Within AM05, the (10-11) surface of SnGe2 (P-3m1) (7.0 Å slab, dangling bonds saturated with H) is found to have a workfunction of 4.10 eV.
Within PET-OMat-S (machine-learned potential), the (001) surface of thenardite (sodium sulphate) (Fddd) (6.2 Å thick) is found to have a surface formation energy of 0.31 J m⁻².
Within DFT-PBEsol, the (001) surface of La2SO6 (C2/c) (11.9 Å thick) is found to have an average nearest-neighbor distance of 1.848 Å, a geometric slab thickness excluding atomic radii of 10.45 Å and a min. internuclear distance of 1.474 Å.
Mg substituting for As (next to 6 Te) in arsenic tritelluride (C2/m) (1 out of 12) was studied in DFT (LDA) (remark: doubtful: it includes the strain energy of another functional's geometry), where its substitutional energy equals -1.31 eV.
Within DFT-r2SCAN, the (10-11) surface of Li2ZrN2 (P-3m1) (7.5 Å film) (remark: doubtful: it includes the strain energy of another functional's geometry) is found to have a surface formation energy of 2.16 J m⁻².
Within BLYP, Heusler Ni2MnSn (Fm-3m) is found to have an average DOS within approximately ±0.4 eV of the Fermi level of 0.641 states/eV per atom, a spin polarization P close to the Fermi level of -26.74 % and a largest on-site spin moment of 3.547 Bohr magnetons.
Within HSEsol, the (100) surface of Si3GeSn2 (I-4m2) (8.3 Å slab, dangling bonds saturated with H) is found to have an E_vac − E_VBM of 4.91 eV.
Cr substituting for Mn (site 1 of 2) in Mn2Pt2SnSb (R3m) (12.5% Cr doping) was studied in DFT-PBE, where its average DOS within approximately ±0.4 eV of the Fermi level equals 0.443 states/eV per atom, its spin polarization P close to the Fermi level equals 18.49 %, its total spin moment per cell equals 29.05 Bohr magnetons and its largest on-site spin moment equals 3.916 Bohr magnetons.
Ti substituting for Sb (site 3 of 3) in BiSb3SeTe5 (Cm) (1 out of 9) was studied in r2SCAN+D3(BJ), where its lattice constant a equals 7.356 Å, its b-axis lattice constant equals 4.243 Å, its cell parameter along the c axis equals 20.57 Å, its avg. dopant–NN distance (6 neighbors) equals 2.871 Å and its per-atom volume change ΔV/V0 equals -1.357 %.
Within PBEsol+D3(BJ), a sheet of SnSSe (C2/m) (1 layer) (remark: doubtful: it includes the strain energy of another functional's geometry) is found to have an enthalpy of formation of -0.34 eV per atom.
Within DFT-r2SCAN, the (110) surface of HfVO4 (I4_1md) (4.7 Å thick) is found to have an E_vac − E_VBM of 5.15 eV.
In experiments on the (001) surface of TiC (Fm-3m), the work function is 3.8 eV ((001) face, experiment quoted from Oshima et al.). The (001) surface of cubic titanium monocarbide (8.6 Å thick) was studied in DFT-PBEsol, where its workfunction equals 4.52 eV.
AlGa3As3Sb (Pmm2) was studied in DFT (LDA) (remark: doubtful: the gap is so narrow that the bands may be inverted), where its average electron effective mass equals 0.03 m₀.
NbSi2 (P3212) was studied in LAK, where its average DOS within approximately ±0.4 eV of the Fermi level equals 0.293 states/eV per atom.
Within AM05, L10 PdAu (remark: doubtful) is found to have an average DOS within approximately ±0.2 eV of the Fermi level of 0.665 states/eV per atom.
N substituting for O in monoclinic sodium hydroxide (1 out of 8) was studied in DFT (LDA), where its total spin moment per cell equals 1 Bohr magnetons and its largest on-site spin moment equals 0.558 Bohr magnetons.
Within DFT-PBE, the (111) surface of fluorite-type cobalt disilicide (9.3 Å thick) is found to have a DOS at EF of 0.703 states/eV per atom.
Within DFT-r2SCAN, W substituting for Ti in Ta2TiMoC2 (P3m1) (1 out of 4) is found to have a substitutional energy of 0.64 eV.
Within DFT-PBE, Sc2In (P63/mmc) is found to have an enthalpy of formation of -0.39 eV per atom.
Within optB86b-vdW, ordered Hg0.5Zn0.5S (R3m) (remark: doubtful: it includes the strain energy of another functional's geometry) is found to have an enthalpy of formation of -0.51 eV per atom.
La4Ru2MnFeSi4 (I-42m) was studied in DFT-PBE, where its density ρ equals 6.442 g/cm3, its average nearest-neighbor distance equals 2.624 Å, its lattice constant a equals 5.890 Å, its cell parameter along the c axis equals 14.58 Å, its average bond length from Fe to its 4 closest atoms equals 2.360 Å and its average bond length from Mn to its 4 closest atoms equals 2.472 Å.
Neutral Li on the Cu site in LiCuO (Cmme) (24 atoms per supercell) was studied in B3LYP, where its calculated width of the largest electronic gap close to EF equals 3.100 eV and its calculated highest occupied to lowest unoccupied eigenvalue gap equals 3.100 eV.
A neutral missing Al atom (site 4 of 4) in InAl2N3 (P3m1) (48 atoms per supercell) was studied in DFT-r2SCAN, where its mean outward NN displacement Δr around the defect equals 0.241 Å and its largest host-atom relaxation distance equals 0.253 Å.
The (100) surface of TiNiSi2 (Pmn2_1) (3.8 Å thick) was studied in DFT-r2SCAN, where its workfunction equals 4.56 eV.
Within MACE-MPA-0 (machine-learned potential), the (100) surface of monoclinic AlNbO4 (C2/m) (17.4 Å film) is found to have a surface formation energy of 1.43 J m⁻².
Within DFT-PBE, Zn substituting for Ga (site 2 of 2) in BaGa2 (P4/nmm) (1 in 16) is found to have an average DOS within approximately ±0.4 eV of the Fermi level of 0.322 states/eV per atom.
The (11-20) surface of ordered GaP0.5Sb0.5 (R3m) (4.1 Å thick) was studied in vdW-DF (remark: doubtful: it includes the strain energy of another functional's geometry), where its surface formation energy equals 0.39 J m⁻².
Within DFT (LDA), a neutral missing In atom in ordered In0.25Al0.75As (R3m) (32 atoms per supercell) (remark: doubtful: the moment doesn't fit the electron count, so bands are partly filled on this k-mesh) is found to have a total spin moment per cell of 0.587 Bohr magnetons and a largest on-site spin moment of 0.137 Bohr magnetons.
Within DFT-PBEsol, Li2ZrWO6 (R3) is found to have a lattice constant a of 5.165 Å and a cell parameter along the c axis of 13.87 Å.
The (110) surface of HfZr2N3 (I4/mmm) (9.1 Å thick) was studied in DFT-PBE, where its average DOS within approximately ±0.2 eV of the Fermi level equals 0.360 states/eV per atom.
The (100) surface of Mn2Fe2Co (C2/m) (17.2 Å film) was studied in DFT-r2SCAN (remark: doubtful: it includes the strain energy of another functional's geometry), where its surface formation energy equals 1.91 J m⁻².
Within SevenNet-0 (machine-learned potential), Ru3Pt (Imm2) is found to have an enthalpy of formation of 0.01 eV per atom.